Simulation summary

Task: estimate the HSE06 result for Ba₃SrTaNbO₉ [P3m1] (+3% biaxial strain in the (0001) plane).
Answer: calculated smallest direct gap 4.507 eV and mean in-plane stress, positive in tension 5.390 GPa

Task: estimate the HSE06 result for Sc₃Ga₂Al₂N₇ [R3m].
Answer: calculated smallest direct gap 2.478 eV and hole mass (harmonic mean over directions) 0.602 m_e

Q: What does WC give for NbMn₂Fe [P4/mmm]?
A: The density of states within about 0.2 eV of the Fermi level is 1.127 states/eV per atom, the mean Fermi velocity is 2.578 10⁵ m/s, the spin polarisation near the Fermi level is 40.83 % and the largest spin moment on one atom is 2.050 μB.

Task: estimate the HSE06+D3 result for ZrSn₂PtSe₈ [P2/m] (at 3 GPa).
Answer: longest distance from Se to its first shell of neighbours 2.689 Å and change in volume -9.492 %

In the lab, WS2 (single layer, P63/mmc) shows a hole mass of 0.39 m_e (monolayer, film, 300 K, parabolic fit of ARPES bands).
Task: estimate the LDA+SOC result for WS₂ (tungsten disulfide) [P6̄m2] (at 3 GPa).
Answer: hole mass (harmonic mean over directions) 0.831 m_e

Task: estimate the rVV10 result for Sn₂GeTeSe₃ [P1] (P1 order with 42% unlike pairs).
Answer: density of states within about 0.4 eV of the Fermi level 0.366 states/eV per atom

Task: estimate the r2SCAN result for Ti₂InGa [P4/mmm].
Answer: elastic constant C13 74.91 GPa, elastic constant C33 188.7 GPa, elastic constant C44 90.89 GPa, Poisson's ratio (Hill average) 0.252, longitudinal speed of sound in a polycrystal 5.526 km/s and transverse speed of sound in a polycrystal 3.181 km/s

Task: estimate the PBEsol result for Mn₂N (dimanganese nitride) [P3̄1m].
Answer: net moment 1.15 μB/atom

Task: estimate the LDA result for CoPt₇Si₂ [I4/mmm].
Answer: density of states within about 0.2 eV of the Fermi level 0.874 states/eV per atom, spin polarisation near the Fermi level -55.03 % and largest spin moment on one atom 2.152 μB

Q: What does r2SCAN give for Hg₅Se₄Te [Immm] (on the lattice of Sn5Se4Te)?
A: The mean distance to the nearest neighbour is 2.917 Å and the mean distance from the Hg site to its 6 nearest neighbours is 3.049 Å.

Task: estimate the LDA result for CrWN₂ [R3m] (spins up-up-down).
Answer: net moment 0.07 μB/atom

Q: What does PET-OMAD-S (machine-learned potential) give for V₃W₄ [R3̄]?
A: The energy of formation is -0.08 eV/atom.

Q: What does PET-OMat-S (machine-learned potential) give for TiCu₅As [P4/mmm]?
A: The lowest optical phonon at the zone centre (negative if imaginary) is 92.48 cm⁻¹.

Task: estimate the PET-OMat-S (machine-learned potential) result for NbRuO4 [Cmmm].
Answer: lowest optical phonon at the zone centre (negative if imaginary) -85.91 cm⁻¹

Task: estimate the r2SCAN result for RbSrCl₃ [R3̄].
Answer: volume 36.3 Å³/atom

Task: estimate the PET-OMat-S (machine-learned potential) result for FePd₅ [R32].
Answer: volume 14.9 Å³/atom